DFT results

r2SCAN predicts that rhombohedral Cu2O(SeO3) in R3m has a largest atomic moment of 0.63 μB and a magnetisation of 0.00 T. Experiment gives Cu2O(SeO3) (P213) an ordered moment of 0.61 μB (for Cu, total ordered moment per Cu, two-sublattice ferrimagnetic model, neutron powder diffraction) and a net moment of 0.143 μB/atom (at 2 K, by SQUID magnetometry, on a single crystal).
r2SCAN+rVV10 gives Ti2InC MAX phase a formation energy of -0.8 eV per atom.
r2SCAN gives orthorhombic SrCuO2 a formation energy of -1.9 eV per atom.
r2SCAN predicts that hexagonal MnCoGe in P63/mmc has a formation energy of -0.2 eV per atom.
r2SCAN predicts that orthorhombic Ce2CoGe6 in Amm2 has a density of 7.11 g/cm³, an energy above competing phases of 68 meV/atom, a cohesive energy of 4.46 eV/atom and a states at Fermi level of 0.61 per eV per atom.
r2SCAN0 predicts that tetragonal Rb2LiAlF6 in P4/mmm has a formation energy of -3.4 eV per atom.
PBE predicts that rhombohedral SrAuOBr in R3m has a volume of 27 Å³ per atom.
r2SCAN gives hexagonal Na2AgI4 in P63/mmc a formation energy of -0.8 eV per atom.
PBE gives DyAgSb2 in P4/nmm (remark: 4f moments left out) a magnetic moment of 0.0 μB per atom. In experiments on DyAgSb2 (P4/nmm), the saturation moment per atom is 2.525 μB (in a saturating field, in the basal plane, 2 K, magnetisation).
r2SCAN predicts that orthorhombic Ca2PF in Pmmn has a hole mass in the lightest direction of 0.17 mₑ, a density-of-states mass of the holes of 1.70 mₑ, a holes' distance to the next band at their edge of 0.05 eV, a holes' least distance to the next band, among the states near their edge of 0.00 eV and a distance from the holes' edge to the other spin's of 0.00 eV.
r2SCAN predicts that rhombohedral ScCrS3 in R-3 has a largest atomic moment of 2.76 μB, a magnetisation of 0.37 T and a lead of parallel spins over the best other order of 3 meV per magnetic atom.
r2SCAN predicts that cubic GdPd2Cd in Fm-3m has a largest atomic moment of 7.06 μB, a magnetisation of 0.00 T, a size of the spin polarisation at Fermi level of 0.0 % and a lead of parallel spins over the best other order of -6 meV per magnetic atom.